Simulation summary

1. MgSc3Ag2 [P4/mmm]: HSE06 cell volume per atom 21.3 Å3/atom
2. Heusler HfPd2Sn: vdW-DF3-opt2 cell volume per atom 17.6 Å3/atom
3. ordered Ca2CuSb0.5As0.5Bi [Cm]: PBEsol cell volume per atom 25.8 Å3/atom
4. K2H6GeO6 [R-3]: PBEsol cell volume per atom 9.5 Å3/atom
5. SrPdSb [P-6m2], +1% uniaxial strain along [1-100]: LAK cell volume per atom 28.4 Å3/atom
6. Sr3ZnIn2 [P4/mmm]: PET-OMat-S (machine-learned potential) cell volume per atom 32.6 Å3/atom
7. CoNi3 [R-3m]: HSE06 (remark: doubtful: the cells may be in different spin or electronic states, so their differences needn't come from the stated change) cell volume per atom 11.2 Å3/atom
8. TiNbMoZn [P4mm], -2% uniaxial strain along [001]: rVV10 cell volume per atom 16.3 Å3/atom
9. Mg2Sc3Cu [P4/mmm]: r2SCAN cell volume per atom 21.3 Å3/atom
10. Hf2WPd [P4/mmm], +4.5% uniaxial strain along [110]: r2SCAN cell volume per atom 18.5 Å3/atom
11. ordered Ba0.5Sr0.5Te [R3m]: r2SCAN cell volume per atom 40.9 Å3/atom
12. ZnGeAs2 [Pna2_1]: AM05 cell volume per atom 22.5 Å3/atom [measured: ZnGeAs2 (I-42d): volume = 22.40 Å³/atom (diffraction)]
13. RbLiZnO2 [I-4m2]: PBEsol cell volume per atom 13.8 Å3/atom
14. PdAu4Sn [C2/m], +0.75% biaxial strain in the (010) plane: SevenNet-l3i5 (machine-learned potential) cell volume per atom 18.5 Å3/atom
15. LaBiO2I2 [P4mm]: PET-OMAD-S (machine-learned potential) cell volume per atom 25.6 Å3/atom
16. hexagonal Mn3Ge, +2.4% biaxial strain in the (11-20) plane: PET-OMat-S (machine-learned potential) cell volume per atom 12.2 Å3/atom
17. SrGa2Po4 [I422]: PET-MAD-S 1.6 (machine-learned potential) cell volume per atom 35.6 Å3/atom
18. ordered AlSb0.6As0.4 [Cm], +0.75% biaxial strain in the (001) plane: BEEF-vdW cell volume per atom 27.9 Å3/atom
19. WTiSiC3 [P3m1]: r2SCAN cell volume per atom 12.1 Å3/atom
20. ordered Sr0.5Ca0.5Te [P4/mmm]: PBEsol cell volume per atom 33.8 Å3/atom
21. RhIn2 [Cmc2_1]: r2SCAN cell volume per atom 22.1 Å3/atom
22. TaW2Mo [Immm]: HSEsol cell volume per atom 15.9 Å3/atom
23. PbIn2S2Te2 [R3m]: r2SCAN+rVV10 cell volume per atom 27.6 Å3/atom
24. ordered Cs0.5Rb0.5Br2 [C2/m]: r2SCAN cell volume per atom 44.2 Å3/atom